First-principles data

Calculations on BiVO2Se2 (space group P-6m2) with PBE+D3(BJ) (remark: doubtful) yield a density of electronic states g(E) within roughly 0.2 eV on either side of the Fermi level of 0.565 states/eV per atom.
Calculations on Mo2SeTe3 (space group P-6m2) with HSE06@PBE yield a calculated Eg of 0.74 eV.
With HSE06@PBE, we obtain for Bi2Te3 (space group R-3m) (+2.4% biaxial strain in the (0001) plane, other dimensions held) a calculated Eg of 0.50 eV. In the lab, unstrained Bi2Te3 (R-3m) shows a band gap of 0.13 eV (298 K).
Calculations on TiSi (titanium monosilicide) (space group Cmmm) (+3.38% shear strain between [010] and [001]) with PBE yield a calculated Eg of 0.00 eV. Experimentally, unstrained TiSi (Pnma) has a band gap of 0 eV (metallic, no gap).
With r²SCAN+rVV10, we obtain for Mg3Pb5Se2Te6 (space group Cm) a hole effective mass mh* harmonically averaged over directions of 0.682 m_e.
Calculations on NbZrSi2O8 (space group I-4m2) with PBE yield a density of electronic states g(E) within roughly 0.4 eV on either side of the Fermi level of 0.239 states/eV per atom.
With WC, we obtain for In2GaP3 (space group Imm2) (on the lattice of In2GaAs3) (remark: doubtful: the gap is so narrow that the bands may be crossed or inverted) a calculated Eg of 0.14 eV.
Calculations on GeOHCl (space group Pmm2) with SevenNet-0 (machine-learned potential) yield an E_form of -0.85 eV atom⁻¹.
With BLYP, we obtain for InGaO3 (space group R-3) (+1% biaxial strain in the (0001) plane) a calculated Eg of 1.57 eV. When unstrained InGaO3 (β-Ga2O3 type, C2/m) is measured, the band gap is 3.3 eV (approximate).
Calculations on Sr2LaRuO6 (space group R-3) with PBE yield an electron effective mass of 0.83 m_e.
Calculations on AlBNP (space group P-6m2) (+3% shear strain between [1-100] and [11-20]) with PBE+D3(BJ) (remark: doubtful) yield a direction-averaged optical dielectric constant of 11.29.
With PBE, we obtain for Co3NiSi8 (space group C2/m) (-1% uniaxial strain along [100]) a first-shell Si bond distance (max.) of 2.353 Å and an average transverse strain of 0.292 %.
Calculations on SiGe (space group P63/mmc) with r²SCAN yield a lowest optical-branch frequency at the BZ center (negative for an imaginary mode) of 105.3 1/cm.
Calculations on Al4B2N3P3 (space group P3m1) with LDA yield a density of electronic states g(E) within roughly 0.4 eV on either side of the Fermi level of 0.186 states/eV per atom.
With SevenNet-l3i5 (machine-learned potential), we obtain for CoAl2 (space group Cmmm) an average volume per atom of 12.8 Å³ per atom.
Calculations on CdCo2SiO6 (space group P-3m1) with MACE-MPA-0 (machine-learned potential) (remark: doubtful: it relaxed to a cell whose proportions differ from the given one's by over 8%) yield a lowest optical-branch frequency at the BZ center (negative for an imaginary mode) of -186.0 1/cm.
Calculations on MgAgAs-type LuNiSb with PBEsol (remark: doubtful: the gap is so narrow that the bands may be inverted) yield a hole effective mass mh* harmonically averaged over directions of 0.232 m_e. In experiments on it, the hole mass is 1.2 m_e (300 K, density-of-states mass).
With LDA, we obtain for AlBN2 (space group Pmn21) an E_form of -1.42 eV atom⁻¹.
With PBEsol, we obtain for Y2ScAlO6 (space group P-6m2) an average volume per atom of 12.5 Å³ per atom.
With PBE+D3(BJ), we obtain for ZrMo3S8 (space group Pmm2) (+2.4% biaxial strain in the (010) plane, other dimensions held) (remark: doubtful: the average over energy may be far from the value at the Fermi level itself, and can even change the other way) a density of electronic states g(E) within roughly 0.4 eV on either side of the Fermi level of 0.311 states/eV per atom.
With LAK, we obtain for SnSiO4 (space group Cc) (+1.2% uniaxial strain along [010]) a calculated lowest direct bandgap of 3.844 eV.
With PBE, we obtain for a two-dimensional (2D) nanosheet of MoSeTe (+3% biaxial strain in its plane) a work function of 4.77 eV.
Calculations on TiNbRu2 (space group P4/mmm) with MACE-MPA-0 (machine-learned potential) yield a modulus of rigidity (Hill average) of 72.50 GPa, a VRH-averaged elastic modulus E of 196.1 GPa, a C11 of 363.6 GPa, a C12 of 119.2 GPa, a C13 of 175.3 GPa and a C33 of 326.3 GPa.
With PBE0@PBE, we obtain for Y2O3 (yttrium sesquioxide) (space group P21/m) (+1.5% biaxial strain in the (010) plane, other dimensions held) a calculated Eg of 5.34 eV. Measurements on unstrained Y2O3 (bixbyite, Ia-3) find a band gap of 5.5 eV.
With PBEsol, we obtain for CaCl2-type calcium dibromide (+1.2% biaxial strain in the (100) plane) a calculated lowest direct bandgap of 4.457 eV.
Calculations on Ni2CuSn (space group Amm2) (at 4.5 GPa) with CHGNet 0.3.0 (machine-learned potential) yield an average volume per atom of 12.9 Å³ per atom. Experiment gives Ni2CuSn (Fm-3m) at ambient pressure a volume of 13.05 Å³/atom (diffraction).
With PBEsol, we obtain for YIn4N5 (space group I4/mmm) a C33 of 295.8 GPa, a C44 of 119.2 GPa, a Poisson's ratio (Voigt–Reuss–Hill average) of 0.248, a polycrystalline longitudinal sound velocity of 6.267 km/s, a polycrystalline transverse sound velocity of 3.626 km/s and a Debye temperature ΘD from the average sound velocity of 510.1 K.
With PBEsol, we obtain for Fe2RuGa (space group Fm-3m) an E_form of 0.06 eV atom⁻¹.
With PET-OMAD-S (machine-learned potential), we obtain for ScBiO2Te (space group I4mm) (-3% biaxial strain in the (110) plane, other dimensions held) a lowest optical-branch frequency at the BZ center (negative for an imaginary mode) of 83.48 1/cm.
Calculations on CdHgZn3Te5 (space group Cm) with PBE+D4 yield a calculated Eg of 0.53 eV.
Calculations on PbBeSSe (space group P-6m2) with rev-vdW-DF2 yield an average volume per atom of 24.6 Å³ per atom.
Calculations on MgZn2O3 (space group Cm) (+2% biaxial strain in the (001) plane, other dimensions held) with LDA yield a calculated lowest direct bandgap of 1.410 eV. When MgZn2O3 (alloy, P63mc) is measured, the band gap is 3.99 eV (film, optical transmission).